DFT results

With TASK, we obtain for KLiSe [P-6m2, #187] (lattice parameters set to KLiS values) a computed band gap of 4.76 eV.
Calculations on BaPd2Al [Pmmn] with PET-OMat-S (machine-learned potential) yield a lowest optical phonon at the zone centre (negative if imaginary) of 55.11 cm⁻¹.
Calculations on VCrB2 [Amm2] (at 2.5 GPa) with HSE12s yield a lowest optical phonon at the zone centre (negative if imaginary) of 291.4 cm⁻¹.
Calculations on CsPb2F5 [I4/mmm] (-0.8% uniaxial strain along [100]) with r2SCAN yield a lowest optical phonon at the zone centre (negative if imaginary) of 52.37 cm⁻¹, a mean electronic relative permittivity of 3.126 and a long-wavelength refractive index (mean over directions) of 1.768.
Calculations on MnAl2S2Se2 [P1, #1] with LDA+U yield a net moment of 0.71 μB per atom.
With PBEsol, we obtain for ScBiV2O8 [I-4m2, #119] a hole mass (harmonic mean over directions) of 1.075 m_e, a shear modulus (Hill average) of 44.61 GPa, a Young's modulus (Hill average) of 120.6 GPa, a highest zone-centre vibration of the computed cell of 895.8 cm⁻¹, an energy of mixing from BiVO4 and ScVO4 in the I41/amd structure of 33.79 meV/atom and a Poisson's ratio (Hill average) of 0.352.
Calculations on KYS2 [R-3m] (+1% biaxial strain in the (11-20) plane) with PET-OMAD-S (machine-learned potential) yield a volume of 25.4 Å³ per atom. When unstrained KYS2 (R-3m) is measured, the volume is 25.54 Å³/atom (293 K, diffraction).
With HSE06+BSE, we obtain for GeClBr [C2/m, #12] a refractive index at 589 nm with excitons of 2.461.